DFT results

HSE06 predicts that Li3TaO4 (Pmn2_1, #31) (under 7.5 GPa pressure) has a calculated VBM–CBM gap of 5.49 eV. As measured, Li3TaO4 (alloy, Fm-3m) at ambient pressure has a band gap of 4.65 eV. HSE06 gives Ba3La3LuO9 (R3, #146) a calculated VBM–CBM gap of 4.51 eV. PBEsol+DMFT predicts that FeCoCd (P6_3/mmc, #194) has a calculated VBM–CBM gap of 0.00 eV. LDA (VWN) gives ScInS3 (Cmc2_1, #36) a calculated VBM–CBM gap of 1.46 eV. rev-vdW-DF2 predicts that GaBr2 (Cm, #8) has a calculated VBM–CBM gap of 2.79 eV. HSE06 gives BiPO4 (I4_1/amd, #141) a calculated VBM–CBM gap of 5.94 eV. In the lab, BiPO4 (P21/c) shows a band gap of 4.49 eV (powder, diffuse reflectance). HSE06 predicts that Ba2CaMgCd2P2As2 (Cm, #8) has a calculated VBM–CBM gap of 1.37 eV. LDA gives Cu5Al6 (Immm, #71) a calculated VBM–CBM gap of 0.00 eV. PBEsol predicts that Nb2WSi3C6 (P3m1) (+2% uniaxial strain along [1-100], other dimensions held) has a calculated VBM–CBM gap of 0.00 eV. HSE06 predicts that HgZn3SSe3 (Cm, #8) ((001) plane strained biaxially by -1.2%) has a calculated VBM–CBM gap of 1.58 eV. HSE06 predicts that brookite (TiO2) has a calculated VBM–CBM gap of 3.79 eV. As measured, TiO2 (Pbca) has a band gap of 3.0 eV (brookite). DSH predicts that Na2SeS (P6_3mc, #186) ((10-10) plane strained biaxially by +0.8%) has a calculated VBM–CBM gap of 2.51 eV. DD-r2SCANH gives HgSe (P3_221, #154) (+2.4% [1-100] uniaxial strain, lateral dimensions fixed) a calculated VBM–CBM gap of 2.26 eV. Experimentally, unstrained HgSe (F-43m) has a band gap of 0.0 eV (zero-gap material). HSE06 gives InCuGa2Te4 (I-42m, #121) a calculated VBM–CBM gap of 0.00 eV. PBEsol predicts that IrPd2 (I4/mmm, #139) (using the CoPd2 cell parameters) has a calculated VBM–CBM gap of 0.00 eV. evGW@r2SCAN gives Ba3ZnP2O (P4/mmm) (at 1.5 GPa) a calculated VBM–CBM gap of 1.54 eV. LDA gives Hf2Ni3Cu3 (R32, #155) a calculated VBM–CBM gap of 0.00 eV. mBJ predicts that Ta2O5 (Pbam, #55) (+1% uniaxial strain parallel to [100]) has a calculated VBM–CBM gap of 4.28 eV. Measurements on unstrained Ta2O5 (phase not stated) find a band gap of 4.1 eV (approximate value). HSE06 gives Al2PSb (I-42d, #122) (-1.6% uniaxial strain parallel to [100]) a calculated VBM–CBM gap of 1.79 eV. rev-vdW-DF2 gives Mo2SSe3 (Cm) a calculated VBM–CBM gap of 0.00 eV. r2SCAN+D3(BJ) gives CH4P2Te (P2_12_12, #18) (under 0.5 GPa pressure) a calculated VBM–CBM gap of 0.32 eV. r2SCAN predicts that ZnFe2CrO6 (R3, #146) has a calculated VBM–CBM gap of 0.00 eV. B3LYP gives Ni2BrCl3 (P-1, #2) (ordered, space group P-1, 43% unlike pairs) a calculated VBM–CBM gap of 2.49 eV. DD-PBE0 gives SiC2N4 (Pn-3m, #224) ((111) plane strained biaxially by +3.6%) (remark: doubtful: the step to a band edge, which was taken from another method's bands, may not hold here) a calculated VBM–CBM gap of 7.27 eV. PBEsol gives Cs2Na2Mg4Sb3As (I4mm, #107) a calculated VBM–CBM gap of 0.66 eV. MS-B86bl gives TaPd6Zn (P4/mmm) a calculated VBM–CBM gap of 0.00 eV. HSEsol predicts that Mn6Fe3Co2Ni (Cc, #9) has a calculated VBM–CBM gap of 0.00 eV. HSE06 predicts that SrWO4 (P2/c) (+1.5% uniaxial strain along [001]) has a calculated VBM–CBM gap of 4.65 eV. r2SCAN predicts that LaCrCl2F4 (I4/mmm, #139) (non-spin-polarized) has a calculated VBM–CBM gap of 0.00 eV. B3PW91 predicts that MgCdS2 (P3m1, #156) (+2% (10-10) biaxial strain, out-of-plane dimension fixed) has a calculated VBM–CBM gap of 3.18 eV. HSE06 gives WTiSn2Se8 (C2/m, #12) ((001) plane strained biaxially by +1%) a calculated VBM–CBM gap of 0.00 eV. HISS predicts that IrCuN4 (Cmmm, #65) has a calculated VBM–CBM gap of 0.00 eV.